Computed values

compound; symmetry; case; functional; remark; ionization potential (IP) [eV]; measured
V2ZrO6H2; P-3m1; 2D slab, number of layers: 2; HSE03; -; 8.69; -
ordered W0.5Mo0.5O3; Pm; 2D slab, number of layers: 1; r2SCAN+rVV10; doubtful; 9.11; -
1T-HfSe2; P-3m1; 2D slab, number of layers: 1; r2SCAN+rVV10; -; 5.90; -
güggenite (Cu2MgO3); -; (1 0 0)-oriented surface, slab thickness = 8.1 Å; PBE; -; 4.61; -
(1 0 0) β-Ga2O3 surface; C2/m; slab thickness = 11.9 Å; PBE0@PBE; -; 8.78; -
CsKF2; P4/mmm; (110) surface, 11.7 Å film; SCAN; -; 5.58; -
(11-20) GaInPSb surface; P3m1; slab thickness = 8.4 Å; PBE; -; 4.71; -
gamma-GaSe; R3m; sheet, 3 layers; LDA; doubtful; 5.53; GaSe (P-6m2): ionisation energy 5.4 eV (ultraviolet photoemission in ultrahigh vacuum)
WSTe; P6_3mc; 2D slab, number of layers: 1; LDA; doubtful; 4.61; -
(10-10) InAlO3 surface; P6_3/mmc; slab thickness = 5.6 Å; PBE; -; 6.13; -
(1 0 0) ordered Mg0.2Hg0.8S surface; I-4m2; slab thickness = 6.2 Å; PBEsol; -; 5.44; -
Cd3Se2Te; P63mc; (10-10) surface, 3.8 Å film; PBEsol; -; 5.34; -
(1 1 0) NaCl-type BaO surface; -; slab thickness = 9.8 Å; HSE06@PBE; -; 3.74; BaO (Fm-3m): ionisation energy 5 eV (photoemission threshold)
(0 1 0) GaIn2P3 surface; Imm2; slab thickness = 18.2 Å; HSE06@PBE; -; 5.47; -
Zn3S2Se; Imm2; (100) surface, 7.6 Å film; PBEsol; -; 5.98; -
GaCuBr4; P2/m; 2D slab, number of layers: 1; PBE+D3(BJ); -; 5.11; -
(1 1 0) zinc-blende Si0.5Ge0.5 surface; -; 9.8 Å thick hydrogen-passivated film; vdW-DF-cx; -; 4.55; -
SrPbHf2O6; I-42m; (100) surface, 8.6 Å film; PBEsol; -; 5.72; -
(0 1 0) LiNa2N3O6 surface; Imm2; slab thickness = 5.1 Å; revPBE; -; 4.76; -
Al2GaP2As; P3m1; (11-20) surface, 3.9 Å film; HSE06@PBE; -; 6.18; -
(1 1 0) zinc-blende BN surface; -; slab thickness = 6.4 Å; PBEsol; -; 6.57; -
AlAs; -; (110) slab, t ≈ 10 Å, outermost As atoms replaced with P; PBE; -; 5.41; -
(11-20) HgMnSSe surface; P3m1; slab thickness = 6.2 Å; PBEsol; -; 4.92; -
MgV2O6; C2/m; (010) surface, 5.2 Å film; PBE+U; -; 7.40; -
(11-20) Zn2BeS3 surface; P3m1; slab thickness = 7.3 Å; LDA; -; 6.41; -
(10-10) GaInS3 surface; R32; slab thickness = 3.7 Å; PBE+D4; -; 6.13; -
HfZrO4; P21/m; (010) surface, 7.1 Å film; PBEsol; -; 5.85; -
Sn2Pb2SeS3; -; 2D slab; PW91; doubtful; 4.02; -
(1 1 0) zinc-blende AlSb surface; -; slab thickness = 4.4 Å; PBE; -; 5.14; ionisation energy 5.22 eV ((110) face)
lonsdaleite (C); P63/mmc; (10-11) surface, 8.7 Å film, hydrogen-capped; WC; -; 3.29; -
(11-20) SnGe4SeTe4 surface; R3m; slab thickness = 6.3 Å; PBE; -; 4.66; -
ordered Sb2S0.5Se2.5; -; 2D slab; HSE06; -; 5.64; -